r²SCAN+rVV10 run on MoHfS4 (space group P-6m2) finished: calculated bandgap energy = 0.00 eV
GGA-PBEsol run on TiNi4Al (space group F-43m), (001)-plane biaxial strain: -2.4% finished: calculated bandgap energy = 0.00 eV
AM05 run on InAlPAs (space group R3m), on the lattice of InAlPSb finished: calculated bandgap energy = 0.25 eV
HSE06@PBE run on Ga3AlN4 (space group P-43m), (110)-plane biaxial strain: +3% finished: calculated bandgap energy = 3.24 eV [measured: Ga3AlN4 (alloy, P63mc): band gap = 3.95 eV (film, 106 nm, 300 K, spectroscopic ellipsometry)]
DFT-LDA run on selenium disulfide (space group C2), P1 site ordering, fraction of unlike pairs = 67% finished: calculated bandgap energy = 1.07 eV
DFT-LDA run on cubic perovskite cesium cadmium fluoride (space group Pm-3m) finished: calculated bandgap energy = 3.10 eV
r2SCAN meta-GGA run on BiGaO3 (space group R3c) finished: calculated bandgap energy = 3.52 eV
rev-vdW-DF2 run on SnGeTe2 (space group Pmn21) finished: calculated bandgap energy = 0.00 eV